Calculated properties

Rh6CaAs4 (space group P-6m2) | r2SCAN-L | average DOS within approximately ±0.4 eV of the Fermi level 0.481 states/eV per atom
RbCsHCl(11-20) surface (space group R3m), 9.1 Å film | HSE06 | calculated smallest valence-to-conduction band gap at the same k-point 3.558 eV
stannite SnCdCu2S4 (space group I-42m) | HSE06 (remark: doubtful) | calculated widest band gap in the vicinity of the Fermi level 1.105 eV [measured: band gap = 1.38 eV]
NbDyO4 (space group C2/c) | HSEsol | max. atomic spin moment ms 4.940 μB
AgY3Ca3S8 (space group R-3m), neutral Y monovacancy (V_Y), 30-atom cell | PBEsol (remark: doubtful) | calculated widest band gap in the vicinity of the Fermi level 0.352 eV
Ru4YLa (space group F-43m), neutral antisite Ru on the Y sublattice (Ru_Y), 24-atom cell, from the pure elements | rev-vdW-DF2 (remark: doubtful: it includes the strain energy of another functional's geometry) | formation energy E_f 3.45 eV
Zn3HgS3Se(11-20) surface (space group R3m), 5.9 Å film | PBEsol | IP 5.83 eV
PbCs2SbH (space group P21/m) | r2SCAN | E_form -0.43 eV atom⁻¹